Simulation summary

r2SCAN run on Sr2O(CN2) (Ibam) finished: ρ = 3.91 g/cm³, formation energy ΔE_cp relative to the most competing phases = 60 meV atom⁻¹, energy of cohesion = 5.52 eV/atom
BEEF-vdW against the same mixture relaxed again run on PrNiHg (Cmcm), compare: mixture finished: BEEF-vdW energy relative to the mixture of competing phases = -27 meV atom⁻¹
r2SCAN run on Y2CoC (Cmcm) finished: E_form = -0.17 eV/atom
r2SCAN run on Zr2SnC MAX phase (P63/mmc) finished: rigidity modulus = 87 GPa, E-modulus = 215 GPa; vs experiment: Young's modulus 178 GPa
r2SCAN run on Hf2TaGe2 (P4/mbm) finished: ρ = 12.70 g/cm³, formation energy ΔE_cp relative to the most competing phases = -7 meV atom⁻¹, energy of cohesion = 6.39 eV/atom, total density of states (TDOS) at E_F = 0.33 per eV per atom
r2SCAN+U run on SrV8O20 (P1) finished: K_0 = 67 GPa
the RPA on the bulk modulus (on r2SCAN's orbitals) run on YAl3N4 (P-43m) finished: bulk modulus K calculated within the RPA = 164.5 GPa
r2SCAN run on Nb2InC MAX phase finished: mean atomic volume = 15.8 Å^3/atom
r2SCAN run on NiVO4 (C2/m) (remark: the magnetic order is undecided) finished: total magnetic moment per atom = 0.17 μ_B/atom
HSE06 run on NiAs2 (C2/c) finished: calculated E_g = 1.21 eV; vs experiment: NiAs2 (β, rammelsbergite, marcasite type, Pnnm): band gap 0.05 eV (ceramic, thermal gap, approximate, from data at 400-500 K, resistivity vs temperature)
PBEsol+DMFT at 600 K with a fixed double counting run on Zr2VN3 (Immm) finished: magnetic-ion character at the poorer band edge in DMFT, set to 0 if gapless or if a wide band determines the gap = 0.00 %
r2SCAN run on wurtz-stannite Cu2MnSiSe4(110) slab finished: surface energy σ = 0.27 J/m2
PBEsol+U+V (U and V by linear response) run on K3CoI5 (Pnma), element: Co finished: highest PBEsol+U+V on-site magnetic moment = 2.57 μB
r2SCAN+U run on σ-Ni2P2O7 (P21/c) finished: E_form = -2.10 eV/atom
r2SCAN run on Fe3Ir4 (C2/m), (11-1) surface finished: WF = 4.27 eV
r2SCAN+rVV10 run on ScF3 (Pm-3m), (100) surface finished: valence band maximum below the vacuum level = 10.02 eV
r2SCAN+rVV10 run on Na3GdCl6 (R-3) finished: rigidity modulus = 11 GPa, E-modulus = 28 GPa
r2SCAN run on Eu2Ni2Ir (Immm) finished: ρ = 10.66 g/cm³, formation energy ΔE_cp relative to the most competing phases = 29 meV atom⁻¹, energy of cohesion = 4.49 eV/atom, total density of states (TDOS) at E_F = 1.24 per eV per atom
r2SCAN run on Sm3Co2Ge3 (Cmcm) (remark: 4f levels left out) finished: calculated E_g = 0.00 eV
r2SCAN run on NaWO3 (Pm-3m) finished: K_0 = 231 GPa
r2SCAN run on Zr2Mn3Ni (P6_3/mmc) finished: K_0 = 108 GPa
r2SCAN run on CaNiH3 (Pm-3m) finished: ρ = 3.94 g/cm³, formation energy ΔE_cp relative to the most competing phases = -22 meV atom⁻¹, energy of cohesion = 3.27 eV/atom, total density of states (TDOS) at E_F = 0.16 per eV per atom
HSE06 run on Y3IrO6 (R-3) finished: calculated E_g = 3.85 eV
r2SCAN run on Na2SrSiS4(100) slab (I-42m) finished: valence band maximum below the vacuum level = 6.20 eV
r2SCAN+rVV10 run on ordered AlSb0.5As0.5(102) slab (I-42d) finished: surface energy σ = 0.85 J/m2
derived from the RPA on the volume (on r2SCAN's orbitals) run on Nb5Si3 (P63/mcm) finished: theoretical density from the RPA equilibrium volume = 7.04 g/cm³; vs experiment: density 7.05 g/cm³ (hexagonal, stabilized by carbon, nitrogen and boron)
r2SCAN+rVV10 run on Tl3Bi (P6_3/mmc) finished: total magnetic moment per atom = 0.00 μ_B/atom
r2SCAN run on Cu3Mo2O9 (P-1) finished: ρ = 4.65 g/cm³, formation energy ΔE_cp relative to the most competing phases = 2 meV atom⁻¹, energy of cohesion = 4.99 eV/atom
r2SCAN run on ordered Mg0.5Zn0.5Se (I-42d) finished: rigidity modulus = 22 GPa, E-modulus = 59 GPa
r2SCAN+U run on MnGa2F6 (C2/c) finished: largest local moment = 4.26 μB, μ_0M_s = 0.00 T, ferromagnetic stabilization energy relative to the lowest competing magnetic order = -1 meV per magnetic atom
r2SCAN+U+rVV10 run on Rb2Cu(SO4)2·6H2O (P21/c) finished: E_form = -1.38 eV/atom
r2SCAN run on Ca2InOsO6 (P2_1/c) finished: mean atomic volume = 12.2 Å^3/atom